First-principles data

orthorhombic W5Mo2 in Fmmm, (100) plane strained biaxially by +2.25% by GGA-PBE -> lattice constant a 3.131 Å, lattice constant b 4.592 Å, lattice constant c 32.20 Å, density 15.94 g/cm³, mean distance to the nearest neighbour 2.777 Å, shortest distance from W to its first shell of neighbours 2.777 Å
orthorhombic SnGeO2 in Cmc21 by LDA -> hole mass (harmonic mean over directions) 0.987 m_e
cubic MgCr2O4 in Fd-3m by GGA-PBEsol (remark: not the ground state) -> volume 10.3 Å³ per atom [measured: volume 10.33 Å³/atom (diffraction)]
orthorhombic TaW2MoSe8 in Pmm2, +2% equibiaxial strain in (010), other strain components zero by GFN1-xTB (tight binding) -> theoretical band gap 0.00 eV
orthorhombic GaB3N2P2 in Imm2, (010) plane strained biaxially by +0.8% by MACE-MPA-0+D3(BJ) (machine-learned potential) (remark: doubtful: it relaxed to a cell whose proportions differ from the given one's by over 8%) -> lowest optical phonon at the zone centre (negative if imaginary) -220.8 cm⁻¹
columbite TiO2, +1% [001] uniaxial strain by MS2 -> mean electron effective mass 1.81 electron masses [measured: unstrained TiO2 (anatase, I41/amd): electron mass 1 m_e (smallest effective mass, slightly oxygen-deficient)]
orthorhombic FeV2O5 in Cmcm by r²SCAN -> largest spin moment on one atom 3.720 μB
trigonal AlIn2N3 in P-3m1 by PET-OMAD-S (machine-learned potential) -> elastic constant C44 108.5 GPa, Poisson's ratio (Hill average) 0.247, longitudinal speed of sound in a polycrystal 6.779 km/s, transverse speed of sound in a polycrystal 3.930 km/s, elastic Debye temperature 581.7 K
MgHg4SSe4 in Imm2 by PET-MAD-S 1.6+D3(BJ) (machine-learned potential) -> shear modulus (Hill average) 14.22 GPa, Young's modulus (Hill average) 38.99 GPa
orthorhombic CdZn2SnSe2Te2 in Cmm2 by SevenNet-0+D3(BJ) (machine-learned potential) (remark: doubtful: it relaxed to a cell whose proportions differ from the given one's by over 8%) -> volume 29.4 Å³ per atom
tetradymite-type Sb2SeTe2 in R-3m, +2.25% biaxial strain in the (0001) plane by rev-vdW-DF2 -> lowest optical phonon at the zone centre (negative if imaginary) 46.16 cm⁻¹
tetragonal HfSiO4 in I41md by GGA-PBEsol -> volume 10.1 Å³ per atom [measured: HfSiO4 (I41/amd): volume 10.73 Å³/atom (diffraction)]
NbZrTi2O8 in I-4m2 by GGA-PBEsol -> volume 11.9 Å³ per atom
orthorhombic Mg2Co3Ni3C2 in Pmmm by GGA-PBEsol -> volume 10.6 Å³ per atom
trigonal MoTiSTe3 in P3m1 by PBE+D3(BJ) (remark: doubtful) -> lattice constant c 13.03 Å
rhombohedral IrCo3 in R-3m by GGA-PBE -> net magnetic moment 1.37 μB per atom
tetragonal Sr2TiMnO6 in P4/mmm, -1.2% [110] uniaxial strain by GGA-PBEsol (remark: not the ground state; doubtful) -> density of states within about 0.2 eV of the Fermi level 0.093 states/eV per atom, spin polarisation near the Fermi level 98.49 %
tetragonal SnCuPF in P4/mmm by r²SCAN -> density of states within about 0.2 eV of the Fermi level 0.130 states/eV per atom, shear modulus (Hill average) 39.37 GPa, Young's modulus (Hill average) 101.0 GPa, elastic constant C11 107.0 GPa, elastic constant C12 38.66 GPa, elastic constant C13 40.33 GPa
Hf2V3N5 in R-3m, +1.6% biaxial strain in the (0001) plane by LDA -> density of states within about 0.2 eV of the Fermi level 0.724 states/eV per atom
tetragonal InGa6ScN8 in P-42m by PET-MAD-S 1.6 (machine-learned potential) -> shear modulus (Hill average) 87.02 GPa, Young's modulus (Hill average) 223.8 GPa, elastic constant C11 242.6 GPa, elastic constant C12 140.7 GPa, elastic constant C13 140.1 GPa, elastic constant C33 242.4 GPa
monoclinic Pt2PdSi in P21/m by GGA-PBEsol -> volume 15.8 Å³ per atom
cuprite (Cu2O), (111) plane strained biaxially by +2% by PBE0 -> theoretical smallest direct gap 2.679 eV [measured: unstrained Cu2O (cuprite, Pn-3m): band gap 2.1 eV]
Sr2RhMnO6 in P-3m1 by PBE+U -> largest spin moment on one atom 3.030 μB
monoclinic Co4VZrSi4 in C2/m by GGA-PBE -> density of states within about 0.2 eV of the Fermi level 0.586 states/eV per atom, spin polarisation near the Fermi level 11.47 %, largest spin moment on one atom 0.983 μB